| Formula | Symmetry | Case | Theory | Remark | Result | observed |
|---|---|---|---|---|---|---|
| Sr2HfTe4 | Pbam | neutral O interstitial defect, 28-atom cell | PBEsol | - | calculated largest energy gap near the Fermi level 0.494 eV; calculated HOMO-LUMO energy gap ΔEHL 0.494 eV | - |
| ordered AlP0.625As0.375 | Cm | substitutional Si impurity at the P site (site 3 of 4), 1 in 10 | HSE06 | - | calculated largest energy gap near the Fermi level 1.977 eV; calculated HOMO-LUMO energy gap ΔEHL 0.000 eV | - |
| Pb2SeS | P4/nmm | Bi substituting for Pb (next to 1 S and 5 Se), 1 in 16 | r²SCAN | - | calculated largest energy gap near the Fermi level 0.480 eV; calculated HOMO-LUMO energy gap ΔEHL 0.000 eV | undoped PbS0.5Se0.5 (alloy, Fm-3m): band gap = 0.33 eV (300 K) |
| CsAu3S2 | P-3m1 | - | B3LYP | doubtful: the step to a band edge, which was taken from another method's bands, may not hold here | calculated largest energy gap near the Fermi level 3.870 eV; calculated HOMO-LUMO energy gap ΔEHL 3.870 eV | - |
| Ag4TeO4S | P213 | substitutional Ge impurity at the S site, 1 in 4 | BEEF-vdW | - | calculated largest energy gap near the Fermi level 0.662 eV; calculated HOMO-LUMO energy gap ΔEHL 0.000 eV | - |
| Hf3PtS8 | - | neutral S vacancy (site 1 of 4) in a sheet, 36-atom cell | HISS | - | calculated largest energy gap near the Fermi level 1.037 eV; calculated HOMO-LUMO energy gap ΔEHL 1.037 eV | - |
| CoC4N2H4Cl2 | - | neutral C-on-Cl antisite in a sheet, 26-atom cell | PBEsol | doubtful | calculated largest energy gap near the Fermi level 0.321 eV; calculated HOMO-LUMO energy gap ΔEHL 0.000 eV | - |
| Y2ZnO4 | C2/m | Hf substituting for Y (site 2 of 2), 1 in 8 | HISS | - | calculated largest energy gap near the Fermi level 2.831 eV; calculated HOMO-LUMO energy gap ΔEHL 1.378 eV; total spin moment per cell 1 μ_B; largest local spin magnetic moment μ_spin 0.055 μ_B | - |